| Crystal | Space group | Case | Method | Remark | Result | measured |
|---|---|---|---|---|---|---|
| Al5InP3Sb3 | P3m1 | - | DFT-PBEsol | - | lowest optical phonon frequency at Γ (imaginary shown as negative) 27.96 cm^-1 | - |
| 2H delafossite AlCuO2 | - | (10-10) in-plane biaxial strain of +1.6% | optB88-vdW | without LO-TO splitting | highest Γ-point phonon frequency 806 cm^-1 | unstrained AlCuO2 (delafossite 3R, R-3m): highest zone-centre phonon = 773 cm⁻¹ (powder, 300 K, Raman spectroscopy) |
| GaAlMn6N2 | Fm-3m | - | DFT-HSE06 | doubtful | bulk modulus K 13 GPa | - |
| B19 MoRh | Pmma | +4.5% shear strain between [100] and [001] | DFT-r2SCAN | - | lowest optical phonon frequency at Γ (imaginary shown as negative) 114.4 cm^-1 | - |
| TiNbVW | F-43m | +1.5% biaxial strain in the (001) plane | DFT-PBEsol | without LO-TO splitting | highest Γ-point phonon frequency 237 cm^-1 | - |
| GaY4N5 | Immm | - | OFR2 | - | hole effective mass (harmonic mean over directions) 0.438 m₀ | - |
| KRb2CsF4 | Imm2 | - | r²SCAN+D3(BJ) | - | lowest optical phonon frequency at Γ (imaginary shown as negative) -62.15 cm^-1; one-third of the trace of the high-frequency dielectric tensor 2.093; isotropically averaged refractive index n(λ → ∞) 1.447 | - |
| SrBa2O3 | P-3m1 | - | rigid-ion Morse (force field) | - | cell volume per atom 19.4 A^3/atom | - |